First-principles data

ThSe2Cl2 [C2/m] was studied in rVV10, where its calculated minimum vertical band gap equals 0.830 eV.
tetragonal NiGe [P4/nmm] (at the lattice parameters of NiSi) was studied in LAK, where its electronic DOS in a window of about ±0.2 eV centered on the Fermi energy equals 0.264 states/eV per atom and its average v$_{F}$ equals 6.664 10⁵ m/s.
tetragonal ordered Ge$_{0.25}$Si$_{0.75}$ [I$\bar{4}$2d] (uniaxial [100] strain of -3%) was studied in GGA-PBEsol (remark: without LO-TO splitting), where its highest optical phonon frequency at Γ equals 497 cm-1. Experiment gives Ge0.25Si0.75 (diamond-type random alloy, Fd-3m) a highest zone-centre phonon of 502 cm⁻¹ (film, 300 K, Raman scattering).
Within r²SCAN, trigonal Sn$_{4}$CGe$_{3}$ [P3m1] is found to have a volume per atom of 25 Å3/atom.
Within GGA-PBEsol, triclinic Cs$_{2}$InBiIBr$_{5}$ [P1] is found to have a hole effective mass (harmonic mean over directions) of 0.111 m₀.
Within SG4, CdMg3S4 [Pmm2] (remark: without LO-TO splitting) is found to have a highest optical phonon frequency at Γ of 355 cm-1.
cubic Ba$_{2}$FeAgO$_{6}$ [Fm$\bar{3}$m] was studied in GGA-PBEsol (remark: not the ground state), where its net magnetic moment μ equals 0.3 μ_B/atom.
triclinic Ga$_{2}$AsPS$_{6}$Se$_{2}$ [P1] was studied in GGA-PBEsol, where its longitudinal wave speed c$_{L}$ in a polycrystal equals 3.407 km/s, its transverse sound velocity v$_{t}$ of the polycrystalline aggregate equals 2.026 km/s and its Θ$_{D}$ (elastic) equals 233.2 K.
tetragonal HfVGe [P4/nmm] was studied in GGA-PBEsol, where its electronic DOS in a window of about ±0.2 eV centered on the Fermi energy equals 0.417 states/eV per atom, its ħω_p (directional average) equals 3.747 eV, its free-carrier plasma energy in the ab plane equals 4.190 eV, its Drude plasma energy ħω_p along the c axis equals 2.649 eV, its directionally averaged resistivity–mean free path product equals 16.86 10⁻¹⁶ Ω m² and its ρ$_{0λ}$ within the basal plane equals 13.60 10⁻¹⁶ Ω m².
AgCuSn4 [P4/mmm] was studied in DFT-LDA, where its calculated energy gap equals 0.0 eV.
Within GGA-PBEsol, cubic CoPtSi [F$\bar{4}$3m] is found to have a volume per atom of 13 Å3/atom.
Within GGA-PBEsol, tetragonal BeO [I4/m] is found to have a relative energy vs. the sphalerite-type polymorph of 96.04 meV/atom.
Within GGA-PBEsol, monoclinic InAl$_{2}$GaAs$_{2}$Sb$_{2}$ [Pm] ((010) in-plane biaxial strain of +0.75%) (remark: without LO-TO splitting) is found to have a highest optical phonon frequency at Γ of 344 cm-1.
Within r²SCAN, trigonal HfV$_{2}$S$_{2}$Se$_{4}$ [P3m1] is found to have a calculated energy gap of 0.0 eV.
Within r²SCAN, tetragonal Al$_{2}$SiS [I$\bar{4}$2d] is found to have a C$_{13}$ of 52.44 GPa, a C$_{33}$ of 112.1 GPa, a C$_{44}$ of 49.48 GPa, an isotropic Poisson ratio (VRH) of 0.271, a longitudinal wave speed c$_{L}$ in a polycrystal of 7.503 km/s and a transverse sound velocity v$_{t}$ of the polycrystalline aggregate of 4.203 km/s.
Within r²SCAN, orthorhombic ordered RhCd$_{0.5}$Hg$_{1.5}$ [Cmmm] (uniaxial [010] strain of +1.5%) (remark: without LO-TO splitting) is found to have a highest optical phonon frequency at Γ of 160 cm-1.